Simulation summary

Task: estimate the PBE result for the (110) surface of CsCl-type CsAu (space group Pm-3m) (15.5 Å film).
Answer: surface energy 0.13 J/m2

Q: What does WC give for the (110) surface of MoGeSi (space group I4mm) (9.1 Å film)?
A: The work function is 4.30 eV.

Task: estimate the PBEsol result for chalcopyrite magnesium silicon nitride(110) (slab thickness = 8.1 Å).
Answer: electron affinity 2.81 eV

Task: estimate the PBE result for the In_{Mn} defect in beta-manganese pyrovanadate (space group C2/m) (1 in every 6 substituted).
Answer: net spin moment of the cell 26 μB and largest spin moment on one atom 4.234 μB

Q: What does rVV10 give for a sheet of TiPBr (space group P3m1) (5 layers) (remark: doubtful: the smearing may have much effect on the result)?
A: The ionization energy is 4.37 eV.

Q: What does PET-OMAD-S (machine-learned potential) give for the (11-20) surface of theta-TaN (space group P-6m2) (8.9 Å film)?
A: The surface energy is 3.04 J/m2.

Q: What does LAK give for the Cu_{i}^{×} defect in trigonal Al6CuPt2 (space group P-3m1) (36-atom host supercell) (remark: doubtful)?
A: The density of states within about 0.4 eV of the Fermi level is 0.293 states/eV per atom.

Task: estimate the PBEsol result for ReTe2 (space group Pa-3) (remark: doubtful).
Answer: density of states within about 0.4 eV of the Fermi level 1.024 states/eV per atom

Task: estimate the PBE result for orthorhombic iron (Fe) (space group Cmcm) (+1.5% biaxial strain in the (10-10) plane) (remark: doubtful).
Answer: density of states within about 0.4 eV of the Fermi level 1.432 states/eV per atom

Task: estimate the PBE result for wolframite-type scandium tantalate(001) (space group P2/c) (slab thickness = 10.2 Å).
Answer: ionization energy 6.54 eV

Task: estimate the PBEsol result for SrSn4 (space group Cmcm).
Answer: energy of formation -0.39 eV/atom

Task: estimate the PBEsol result for the (11-20) surface of LiAlS2 (space group R3m) (5.6 Å film).
Answer: mean distance to the nearest neighbour 2.229 Å, distance between the film's outermost nuclei 4.457 Å and shortest distance between two atoms 2.115 Å

Task: estimate the PBE+D3(BJ) result for Janus PtSSe (space group P3m1) (remark: doubtful).
Answer: density of states within about 0.2 eV of the Fermi level 0.148 states/eV per atom

Task: estimate the PBEsol result for rhombohedral SiC3(11-20) (space group R3m) (slab thickness = 4.2 Å).
Answer: theoretical band gap 0.49 eV

Q: What does PBEsol give for Al substituting for Sn in SnSi7 (space group Amm2) (1 in 4)?
A: The theoretical gap between filled and empty levels is 0.000 eV.

Q: What does PBE give for a two-dimensional crystal of hafnium disulfide (HfS2)?
A: The ionization energy is 6.40 eV.

Task: estimate the MACE-MPA-0 (machine-learned potential) result for CuAg3O2 (space group R-3m).
Answer: energy of formation -0.27 eV/atom

Task: estimate the rev-vdW-DF2 result for a two-dimensional crystal of rhombohedral carbon (C) (space group R-3m) (2 layers thick) (remark: doubtful).
Answer: work function 4.44 eV
In the lab, C (graphene, P63/mmc) shows a work function of 4.34 eV (monolayer, film).

Q: What does rev-vdW-DF2 give for trigonal MoHfSe3Te (space group P3m1)?
A: The density of states within about 0.4 eV of the Fermi level is 0.444 states/eV per atom.

Q: What does RPBE give for orthorhombic TiZrSi4(010) (space group Amm2) (slab thickness = 9.0 Å)?
A: The work function is 4.24 eV.

Q: What does optB86b-vdW give for the Vac_{Al}^{×} defect in cubic TlAlTi6N2 (space group Fm-3m) (40-atom host supercell, chemical potentials taken from the elemental phases) (remark: doubtful: it includes the strain energy of another functional's geometry)?
A: The defect formation energy is 2.79 eV.

Q: What does PBEsol give for a two-dimensional crystal of BiSbTa2Se8?
A: The energy of formation is -0.38 eV/atom.

Q: What does HSE06@PBE give for wurtzite gallium phosphide(11-20) (space group P63mc) (slab thickness = 7.8 Å)?
A: The theoretical smallest direct gap is 2.648 eV.
As measured, GaP (P63mc) has a band gap of 2.19 eV (nanostructure, film, 10 K, photoluminescence excitation).

Task: estimate the PBE+D3(BJ) result for trigonal Sn3S4Se2 (space group P-3m1).
Answer: energy of formation -0.47 eV/atom